Computed values

r2SCAN+rVV10 predicts that the (11-1) surface plane of Cu2HgSiSe3S in Cm, no. 8 has a surface energy of 0.55 J/m2. time-dependent r2SCAN gives YRh3Si2 in Imma, no. 74 a main peak of electron energy loss by TDDFT of 20.1 eV. r2SCAN0 predicts that LaYO2(O2) in P2_1/m, no. 11 has a net magnetic moment of 0.00 μB/atom. Eliashberg theory (on r2SCAN's linear response, with PBEsol's spin-orbit correction) predicts that NiIr2 in Immm, no. 71 has a product of λ and the phonons' mean square energy in r2SCAN, with any correction for spin-orbit coupling of 146 meV² and a logarithmic mean energy of the phonons that couple of 18.3 meV. r2SCAN's bands fitted to HSE06's (with spin-orbit coupling) gives RbYTe2 in P6_3/mmc, no. 194 a band gap of the bands used, in HSE06 with spin-orbit coupling of 1.73 eV. r2SCAN+rVV10 predicts that BaIn4Te7 in Pmn2_1, no. 31 has a volume of 37.2 Å³/atom. r2SCAN+U predicts that CuZnW2O8 in P1 has a bulk modulus of 126 GPa. DFT (r2SCAN) predicts that tetragonal NbRu has a spin polarisation of the current, negative for the minority spin of 18 %, a lowest plasma frequency of any direction of 6.31 eV, a highest plasma frequency of any direction of 7.10 eV, a resistivity times mean free path of 5.9 10⁻¹⁶ Ω m², a resistivity times mean free path, along the best axis of 5.3 10⁻¹⁶ Ω m² and a resistivity times mean free path, along the worst axis of 6.2 10⁻¹⁶ Ω m². DFT (r2SCAN) predicts that the (121) surface plane of alpha-PbO2-type TiO2 has a surface energy of 1.17 J/m2. Experimentally, TiO2 (rutile, P42/mnm) has a mean surface energy of 2.2 J/m² (calorimetry). hybrid DFT (HSE06) predicts that AgCd2AlS4 in I-42m, no. 121 has a computed band gap of 2.47 eV. Boltzmann equation in r2SCAN, with Sb's mass set to 74.9 gives ordered GaSb0.125As0.875 in F-43m, no. 216 (temperature: 300, mass of: Sb, mass: 74.9) a mean lattice thermal conductivity at 300 K by the Boltzmann equation in r2SCAN, with one element's mass changed of 29.80 W/(m K), a lattice thermal conductivity in its best direction at 300 K by the Boltzmann equation in r2SCAN, with one element's mass changed of 29.80 W/(m K), a lattice thermal conductivity in its worst direction at 300 K by the Boltzmann equation in r2SCAN, with one element's mass changed of 29.80 W/(m K), a ratio of the best direction's lattice thermal conductivity to the worst's at 300 K by the Boltzmann equation in r2SCAN, with one element's mass changed of 1.00, a mean lattice thermal conductivity with one isotope of each element at 300 K by the Boltzmann equation in r2SCAN, with one element's mass changed of 30.47 W/(m K) and a mean width of the phonons, as a share of their frequency, at 300 K by the Boltzmann equation in r2SCAN, with one element's mass changed of 0.49 %. DFT (r2SCAN) gives Sr2Mn2O5 in Pbam, no. 55 (remark: without LO-TO splitting) a highest zone-center phonon frequency of 637 cm-1. DFT (r2SCAN) predicts that Zn3BeS4 in I-42m, no. 121 has a density of 3.81 g/cm³, an energy above competing phases of 12 meV/atom and a cohesive energy of 3.53 eV/atom. DFT (r2SCAN) predicts that MnCd in Pm-3m, no. 221 has a bulk modulus of 78 GPa. hybrid DFT (HSE06) predicts that In4Sb2S9 in P-3c1, no. 165 has a computed band gap of 1.46 eV. Boltzmann equation in the hybrid HSE06, with Ba's mass set to 87.6 gives BaCu2GeS4 in P3121 (temperature: 300, mass of: Ba, mass: 87.6) a mean lattice thermal conductivity at 300 K by the Boltzmann equation in HSE06, with one element's mass changed of 1.49 W/(m K), a lattice thermal conductivity in its best direction at 300 K by the Boltzmann equation in HSE06, with one element's mass changed of 1.54 W/(m K), a lattice thermal conductivity in its worst direction at 300 K by the Boltzmann equation in HSE06, with one element's mass changed of 1.39 W/(m K), a ratio of the best direction's lattice thermal conductivity to the worst's at 300 K by the Boltzmann equation in HSE06, with one element's mass changed of 1.11, a mean lattice thermal conductivity with one isotope of each element at 300 K by the Boltzmann equation in HSE06, with one element's mass changed of 1.50 W/(m K) and a mean width of the phonons, as a share of their frequency, at 300 K by the Boltzmann equation in HSE06, with one element's mass changed of 5.07 %. DFT (r2SCAN) gives LiAgO in I4/mmm a bulk modulus of 73 GPa. a calculation of effective masses (r2SCAN on HSE06's structure, without spin-orbit coupling) gives BeP2N4 in Fd-3m, no. 227 a distance from the electrons' edge to the other spin's of 0.00 eV, an electrons' distance to the next band at their edge of 0.00 eV, a holes' least distance to the next band, among the states near their edge of 0.15 eV, a hole mass in the lightest direction of 0.82 mₑ, a hole mass in the heaviest direction of 0.82 mₑ and a distance from the holes' edge to the other spin's of 0.00 eV. r2SCAN+rVV10 gives HgGa2GeAs4 in I-42m, no. 121 a volume of 23.7 Å³/atom. DFT (r2SCAN) gives HfTaSe4 in C2/m, no. 12 a formation energy of -1.20 eV/atom. DFT (r2SCAN) gives BaHf(BO3)2 in R-3c, no. 167 a density of 5.53 g/cm³, an energy above competing phases of -40 meV/atom and a cohesive energy of 6.99 eV/atom. r2SCAN+U gives delafossite CuCrO2 a bulk modulus of 174 GPa. In the lab, it shows a bulk modulus of 156.7 GPa (powder, high-pressure X-ray diffraction). DFT (r2SCAN) predicts that ScGe2 in Cmcm, no. 63 has a logarithmic mean energy of the phonons that couple in r2SCAN of 16.7 meV, a London penetration depth without defects in r2SCAN of 43 nm, a coherence length without defects in r2SCAN of 582 nm, a spread of the superconducting gap over the Fermi surface in r2SCAN of 43 % and a product of λ and the phonons' mean square energy in r2SCAN of 186 meV². DFT (r2SCAN) predicts that Pa5Zn in C2/m, no. 12 has a bulk modulus of 101 GPa.